First-principles data

PBEsol predicts that GaAlO3 (space group Cm) (at 6 GPa) has an a of 11.86 angstrom, a b lattice parameter of 2.956 angstrom, a unit-cell parameter c of 5.697 angstrom, a mass per unit volume of 4.958 g/cm3, an average distance from each atom to its closest neighbor of 1.813 angstrom and a shortest bond length from Ga to its first coordination sphere of 1.805 angstrom.

PBE+U predicts that Cs2MnAs2O7 (space group Cc) has an a of 7.985 angstrom, a b lattice parameter of 13.72 angstrom, a unit-cell parameter c of 10.66 angstrom and an interaxial angle β in the conventional cell of 110.9 degrees.

PBEsol gives Cd3In2SnO8 (space group Cm) an a of 18.39 angstrom, a b lattice parameter of 3.482 angstrom, a unit-cell parameter c of 6.282 angstrom, a mass per unit volume of 6.763 g/cm3, an average distance from each atom to its closest neighbor of 2.108 angstrom and an interaxial angle β in the conventional cell of 96.65 degrees.

PBEsol predicts that Hf3ZrO8 (space group P1) (+1% biaxial strain in the (001) plane) has an a of 5.062 angstrom, a b lattice parameter of 5.084 angstrom, a unit-cell parameter c of 5.181 angstrom, a mass per unit volume of 9.396 g/cm3, an average distance from each atom to its closest neighbor of 2.067 angstrom and a shortest bond length from Hf to its first coordination sphere of 2.034 angstrom.

PBE+D3(BJ) predicts that TaSnS2Se2 (space group P3m1) (-1.6% biaxial strain in the (0001) plane) has an a of 3.519 angstrom, a unit-cell parameter c of 11.97 angstrom, a mass per unit volume of 6.749 g/cm3, an average distance from each atom to its closest neighbor of 2.556 angstrom, a shortest bond length from Sn to its first coordination sphere of 2.546 angstrom and a longest Sn bond length in the first coordination shell of 2.649 angstrom.

PBEsol predicts that SrSnO2S (space group P4/mmm) (at 3 GPa) has an a of 4.074 angstrom, a unit-cell parameter c of 4.957 angstrom, a mass per unit volume of 5.458 g/cm3 and an average distance from each atom to its closest neighbor of 2.294 angstrom.

PBE predicts that CdSnAs2 (space group P3m1) (at 3 GPa) has an a of 4.307 angstrom, a unit-cell parameter c of 7.003 angstrom, a mass per unit volume of 5.622 g/cm3, an average distance from each atom to its closest neighbor of 2.602 angstrom and an average As-site bond length (4 nearest neighbors) of 2.642 angstrom. When CdSnAs2 (chalcopyrite, I-42d) at ambient pressure is measured, the density is 5.716 g/cm³ (X-ray).

PBEsol predicts that B2 MgAg (space group Pm-3m) (+1.5% biaxial strain in the (111) plane) has an a of 3.310 angstrom, a mass per unit volume of 6.052 g/cm3, an average distance from each atom to its closest neighbor of 2.828 angstrom, a shortest bond length from Mg to its first coordination sphere of 2.828 angstrom, a longest Mg bond length in the first coordination shell of 2.879 angstrom and a (111) out-of-plane strain of -0.518 %. As measured, unstrained MgAg (beta', Pm-3m) has a density of 6.111 g/cm³ (single crystal, 77 K). As measured, unstrained MgAg (β', Pm-3m) has a = 3.31 Å (powder, 295 K, slightly Ag-rich, 17.34 wt% Mg, X-ray diffraction).

PBE predicts that Ti4ZnGeC2 (space group P-6m2) has an a of 3.075 angstrom, a unit-cell parameter c of 13.35 angstrom, a mass per unit volume of 5.371 g/cm3, an average distance from each atom to its closest neighbor of 2.289 angstrom, a shortest bond length from C to its first coordination sphere of 2.107 angstrom and a longest C bond length in the first coordination shell of 2.121 angstrom.

r2SCAN predicts that HgZnSTe (space group P3m1) has an a of 4.194 angstrom, a unit-cell parameter c of 7.118 angstrom, a mass per unit volume of 6.519 g/cm3 and an average distance from each atom to its closest neighbor of 2.539 angstrom.

LDA predicts that Sr2MgWO6 (strontium magnesium tungstate) (space group I4/m) (-0.5% uniaxial strain along [001]) has an a of 5.505 angstrom, a unit-cell parameter c of 7.863 angstrom, a mass per unit volume of 6.681 g/cm3, an average distance from each atom to its closest neighbor of 2.052 angstrom, a shortest bond length from O to its first coordination sphere of 1.914 angstrom and a longest O bond length in the first coordination shell of 2.030 angstrom. Experiment gives unstrained Sr2MgWO6 (tetragonal perovskite, I4/m) a = 5.588 Å (298 K).

PBEsol gives GeSiO4 (space group Cmmm) (+2% uniaxial strain along [100]) an a of 6.183 angstrom, a b lattice parameter of 6.142 angstrom, a unit-cell parameter c of 2.766 angstrom, a mass per unit volume of 5.207 g/cm3, an average distance from each atom to its closest neighbor of 1.820 angstrom and a shortest bond length from Si to its first coordination sphere of 1.790 angstrom.

PBEsol predicts that GaAlNAs (space group P3m1) (+2.4% uniaxial strain along [11-20]) has an a of 3.517 angstrom, a unit-cell parameter c of 5.961 angstrom, a mass per unit volume of 4.750 g/cm3, an average distance from each atom to its closest neighbor of 2.079 angstrom, a shortest bond length from Ga to its first coordination sphere of 1.968 angstrom and a longest Ga bond length in the first coordination shell of 1.968 angstrom.

PBE predicts that Sr2Ti2O3Se3 (space group Cmmm) (at 3 GPa) has an a of 7.546 angstrom, a b lattice parameter of 9.364 angstrom, a unit-cell parameter c of 5.136 angstrom, a mass per unit volume of 5.087 g/cm3, an average distance from each atom to its closest neighbor of 2.346 angstrom and a shortest bond length from O to its first coordination sphere of 1.928 angstrom.

PBE+D3(BJ) predicts that InTe (indium monotelluride) (space group R3m) (-1.2% biaxial strain in the (0001) plane) has an a of 4.257 angstrom, a unit-cell parameter c of 26.18 angstrom, a mass per unit volume of 5.878 g/cm3, an average distance from each atom to its closest neighbor of 2.807 angstrom, a shortest bond length from Te to its first coordination sphere of 2.838 angstrom and a longest Te bond length in the first coordination shell of 2.842 angstrom. When unstrained InTe (tetragonal, I4/mcm) is measured, the density is 6.29 g/cm³.

PBE gives Hf2ZrO6 (space group P-3m1) an a of 3.597 angstrom, a unit-cell parameter c of 8.813 angstrom, a mass per unit volume of 9.149 g/cm3 and an average distance from each atom to its closest neighbor of 2.194 angstrom.

PBE gives SbIn2As3 (space group P-6m2) an a of 3.991 angstrom, a unit-cell parameter c of 10.72 angstrom, a mass per unit volume of 6.471 g/cm3 and an average distance from each atom to its closest neighbor of 2.901 angstrom.

PBEsol predicts that Mg3SbBi (space group P3m1) has an a of 4.603 angstrom, a unit-cell parameter c of 7.259 angstrom, a mass per unit volume of 5.032 g/cm3, an average distance from each atom to its closest neighbor of 2.912 angstrom, a shortest bond length from Bi to its first coordination sphere of 2.885 angstrom and a longest Bi bond length in the first coordination shell of 3.119 angstrom.

PBEsol gives NbZrTi2Si4 (space group Pmmm) (+2.4% uniaxial strain along [001]) an a of 3.590 angstrom, a b lattice parameter of 4.417 angstrom, a unit-cell parameter c of 7.767 angstrom, a mass per unit volume of 5.289 g/cm3, an average distance from each atom to its closest neighbor of 2.613 angstrom and a shortest bond length from Nb to its first coordination sphere of 2.696 angstrom.

PBE predicts that Al4As3Sb (space group R3m) (-1% biaxial strain in the (0001) plane) has an a of 4.100 angstrom, a unit-cell parameter c of 40.84 angstrom, a mass per unit volume of 3.808 g/cm3, an average distance from each atom to its closest neighbor of 2.500 angstrom, a shortest bond length from Sb to its first coordination sphere of 2.597 angstrom and a longest Sb bond length in the first coordination shell of 2.679 angstrom.

PBEsol gives GaAlAs2 (space group Cm) (-1.6% biaxial strain in the (100) plane) an a of 14.95 angstrom, a b lattice parameter of 3.951 angstrom, a unit-cell parameter c of 6.828 angstrom, a mass per unit volume of 4.563 g/cm3, an average distance from each atom to its closest neighbor of 2.434 angstrom and a shortest bond length from Al to its first coordination sphere of 2.432 angstrom.

PBE+U gives EuIn2Ir4Ge4 (space group I-42m) an a of 7.010 angstrom and a unit-cell parameter c of 8.813 angstrom. As measured, it has a = 6.902, c = 8.715 Å.

r2SCAN gives a freestanding sheet of CrSBr (chromium sulfide bromide) (+1.2% uniaxial strain in its plane, at right angles to a shortest lattice vector) an a of 3.529 angstrom, a b lattice parameter of 4.809 angstrom, an average distance from each atom to its closest neighbor of 2.429 angstrom, a thickness excluding van der Waals radii of 5.596 angstrom, a shortest bond length from Cr to its first coordination sphere of 2.388 angstrom and a longest Cr bond length in the first coordination shell of 2.511 angstrom.

PBEsol gives CuAlCr4S8 (space group F-43m) (+1% biaxial strain in the (111) plane) an a of 9.856 angstrom, a mass per unit volume of 3.851 g/cm3, an average distance from each atom to its closest neighbor of 2.298 angstrom, a shortest bond length from Al to its first coordination sphere of 2.275 angstrom, a longest Al bond length in the first coordination shell of 2.286 angstrom and a (111) out-of-plane strain of -0.820 %. When unstrained CuAlCr4S8 (F-43m) is measured, a = 9.941 Å (300 K, synchrotron powder XRD).

PBE+D3(BJ) gives AgF2 (silver(II) fluoride) (space group P21/c) an a of 3.745 angstrom, a b lattice parameter of 5.177 angstrom, a unit-cell parameter c of 5.874 angstrom, a mass per unit volume of 5.261 g/cm3, an average distance from each atom to its closest neighbor of 2.092 angstrom and an interaxial angle β in the conventional cell of 126.1 degrees. Experimentally, AgF2 (Pbca) has a density of 5.942 g/cm³ (293 K).

rev-vdW-DF2 predicts that Zn3GeO4 (space group R3m) (-0.5% biaxial strain in the (0001) plane) has an a of 3.352 angstrom, a unit-cell parameter c of 30.82 angstrom, a mass per unit volume of 5.527 g/cm3, an average distance from each atom to its closest neighbor of 1.991 angstrom, a shortest bond length from O to its first coordination sphere of 1.963 angstrom and a longest O bond length in the first coordination shell of 2.035 angstrom.

PBE predicts that Cd4Zn2Se3Te3 (space group Cm) has an a of 16.39 angstrom, a b lattice parameter of 4.413 angstrom, a unit-cell parameter c of 10.59 angstrom, a mass per unit volume of 5.407 g/cm3, an average distance from each atom to its closest neighbor of 2.630 angstrom and an interaxial angle β in the conventional cell of 105.8 degrees.

PBE gives HfZr2NbO8 (space group Pmm2) (+3.6% biaxial strain in the (001) plane) an a of 3.729 angstrom, a b lattice parameter of 3.730 angstrom, a unit-cell parameter c of 10.29 angstrom, a mass per unit volume of 6.749 g/cm3, an average distance from each atom to its closest neighbor of 2.102 angstrom and a shortest bond length from O to its first coordination sphere of 2.084 angstrom.

PBE predicts that CaTiO2Se (space group Amm2) (at 10 GPa) has an a of 4.901 angstrom, a b lattice parameter of 5.513 angstrom, a mass per unit volume of 4.415 g/cm3, an average distance from each atom to its closest neighbor of 2.131 angstrom and an average Ti-site bond length (4 nearest neighbors) of 1.956 angstrom.

PBE gives VO2 (vanadium dioxide) (space group I4/m) (at 5 GPa) an a of 9.926 angstrom, a unit-cell parameter c of 2.822 angstrom, a mass per unit volume of 3.963 g/cm3, an average distance from each atom to its closest neighbor of 1.832 angstrom, a shortest bond length from O to its first coordination sphere of 1.812 angstrom and a longest O bond length in the first coordination shell of 2.072 angstrom. As measured, VO2 (P21/c) at ambient pressure has a density of 4.68 g/cm³. As measured, VO2 (VO2 (A_H), I4/m) at ambient pressure has a = 8.476, c = 3.824 Å.

PBE gives GaAl4BN6 (space group Cm) (at 3 GPa) an a of 11.21 angstrom, a b lattice parameter of 3.050 angstrom, a unit-cell parameter c of 7.178 angstrom, a mass per unit volume of 3.815 g/cm3, an average distance from each atom to its closest neighbor of 1.789 angstrom and a shortest bond length from N to its first coordination sphere of 1.574 angstrom.

PBE predicts that rock-salt lanthanum arsenide (space group Fm-3m) has an a of 6.192 angstrom, a mass per unit volume of 5.981 g/cm3, an average distance from each atom to its closest neighbor of 3.096 angstrom, a shortest bond length from As to its first coordination sphere of 3.096 angstrom and a longest As bond length in the first coordination shell of 3.096 angstrom. In the lab, it shows a = 6.137 Å (NaCl type).